First-principles data

With r2SCAN+rVV10, we obtain for Be4CdTe5 [I-4] a crystallographic density D_x of 5.34 g/cm^3, an energy relative to competing phases of 23 meV atom⁻¹ and a cohesive energy (E_coh) of 3.39 eV/atom.
Calculations on RuHfTe [F-43m] with DFT (r2SCAN) yield a formation energy per atom of -0.7 eV/atom.
With r2SCAN+rVV10, we obtain for Mg2La3Si3 [P63/mcm] (face: (0 0 1)) a Wulff-shape surface energy Σγ_hkl A_hkl/ΣA_hkl of 0.96 J/m2, a Wulff area fraction of the main facet family of 29 %, a flatness of the equilibrium crystal habit of 1, an elongation of the crystal's equilibrium form of 1.06, a Wulff shape sphericity Ψ of 0.93 and a formation energy at a particle size of 5 nm of -0.318 eV/atom.
Experimentally, AlInBa2O5 (P63/mmc) has a volume of 15.78 Å³/atom (diffraction). Calculations on AlInBa2O5 [I4/mmm] with hybrid DFT (HSE06) yield a cell volume per atom of 15 Å^3/atom.
Calculations on GaPdBa2O2 [P4/nmm] with DFT (r2SCAN) yield a bulk modulus K of 83 GPa.
With DFT (r2SCAN), we obtain for GaSb3O6 [P-1] a formation energy per atom of -1.5 eV/atom.
When LuVO4 (I41/amd) is measured, the band gap is 3.8 eV (single crystal). Calculations on zircon lutetium orthovanadate with hybrid DFT (HSE06) yield a calculated E_g of 4.5 eV.
With DFT (r2SCAN), we obtain for Ba3FeN3 [P63/m] a magnetic moment per atom of 0.0 μB per atom.
Calculations on Ga4CuAs3S2 [I-4m2] with DFT (r2SCAN) yield a formation energy per atom of -0.5 eV/atom.
With DFT (r2SCAN), we obtain for La3Sr2Ge3 [P63/mcm] a formation energy per atom of -0.8 eV/atom.
Calculations on Ir3Ge7 [Im-3m] with DFT (r2SCAN) yield a crystallographic density D_x of 10.92 g/cm^3, an energy relative to competing phases of 8 meV atom⁻¹, a cohesive energy (E_coh) of 5.07 eV/atom and a DOS(E_F) of 0.07 per eV per atom.
With r2SCAN+rVV10, we obtain for Ga2Cu9IrNi4 [Cmmm] a G of 70 GPa and a Young's modulus E of 188 GPa.
Calculations on InRhSb [F-43m] with DFT (r2SCAN) yield a crystallographic density D_x of 8.81 g/cm^3, a cohesive energy (E_coh) of 3.89 eV/atom and a DOS(E_F) of 0.413 per eV per atom.
With LAK, we obtain for Ba20Ca20Mg19Si3P38 [Cm] (no spin) a calculated E_g of 1.0 eV.
Calculations on GaHf3N2 [P63/mmc] with DFT (r2SCAN) yield a bulk modulus K of 197 GPa.
Calculations on BeZnO2 [I-42d] with hybrid DFT (HSE06) yield a formation energy per atom of -2.1 eV/atom.